Calculated properties

When cyclododecasulfur (S) is calculated with HSE06+D3(BJ), the theoretical energy band gap is 3.21 eV. In the lab, S (orthorhombic, Fddd) shows a band gap of 2.6 eV. We ran LC-ωPBE on ordered In₀.₂₅Ga₀.₇₅Sb₀.₂₅As₀.₇₅ (P1, no. 1) (in the unit cell of InAl₃SbAs₃) and found that its theoretical energy band gap is 4.94 eV. We ran sX-LDA on NaAg3TiTe4 (P-43m) and found that its theoretical energy band gap is 1.71 eV. When Al₂Zn₂MgCa (P3̄m1, no. 164) is calculated with LDA, the theoretical energy band gap is 0.00 eV. We ran PBEsol on IrF₄ (Fdd2, no. 43) (ε_biax = -1% in the (100) plane) and found that its theoretical energy band gap is 0.00 eV. When C10H10F6BrN2P (C2/m) is calculated with DSH+SOC, the theoretical energy band gap is 7.59 eV. When C₁₃H₆F₄O₄Te (P2₁2₁2₁, no. 19) is calculated with HSE06+D3(BJ), the theoretical energy band gap is 3.25 eV. We ran HSE06+D3 on GeH₂ClI (Pna2₁, no. 33) (under 8 GPa pressure) and found that its theoretical energy band gap is 4.11 eV. When C₂F₃N (P2₁/c, no. 14) (under 1.5 GPa pressure) is calculated with HSE06+D3(BJ), the theoretical energy band gap is 8.61 eV. We ran HSE06 on SnCd₄O₅ (I4, no. 79) and found that its theoretical energy band gap is 1.79 eV. When C₈H₁₆N₂O₈S₂ (P1̄, no. 2) (under 3 GPa pressure) is calculated with DD-r²SCANH, the theoretical energy band gap is 6.30 eV. We ran HSE12 on CoRu₇ (Fm3̄m, no. 225) and found that its theoretical energy band gap is 0.00 eV. We ran SCAN on ordered WSe₁.₂₅Te₀.₇₅ (Cm, no. 8) (under uniaxial strain of +2.4% in the [010] direction) and found that its theoretical energy band gap is 0.95 eV. When YNi2P2 (Fddd) (on the lattice of YNi2B2) is calculated with PBEsol, the theoretical energy band gap is 0.00 eV. When post-aragonite CaCO₃ (Pmmn, no. 59) (under 4 GPa pressure) is calculated with rSCAN, the theoretical energy band gap is 4.95 eV. When ordered Mg₀.₇₅Hg₀.₂₅S₀.₅Se₀.₅ (R3m, no. 160) is calculated with GW (G0W0 from r²SCAN), the theoretical energy band gap is 2.36 eV. When Ag₂GeS₃ (Cmc2₁, no. 36) is calculated with SCAN, the theoretical energy band gap is 0.83 eV. When it is measured, the band gap is 1.98 eV (optical absorption edge). We ran PBEsol on NiY₃ (Cmcm, no. 63) and found that its theoretical energy band gap is 0.00 eV. As measured, NiY3 (Pnma) has a band gap of 0 eV (metallic, no gap). When monoclinic ZrO2 (P21/c) is calculated with LDA, the theoretical energy band gap is 3.60 eV. Experiment gives it a band gap of 5.5 eV. When BaCa3Rh6Cu2 (R3m) is calculated with HSE06, the theoretical energy band gap is 0.00 eV. We ran PBEsol on ordered CdBe₂Se₁.₅Te₁.₅ (P3m1, no. 156) and found that its theoretical energy band gap is 0.51 eV. When TiHfP (P6̄2m, no. 189) is calculated with HSE06, the theoretical energy band gap is 0.00 eV. We ran DD-RSH-CAM on C₇H₈N₄S (P2₁, no. 4) (under 1 GPa pressure) and found that its theoretical energy band gap is 4.90 eV. We ran r²SCAN+rVV10 on InCuI₄ (C2/m, no. 12) (under 8 GPa pressure) and found that its theoretical energy band gap is 0.00 eV.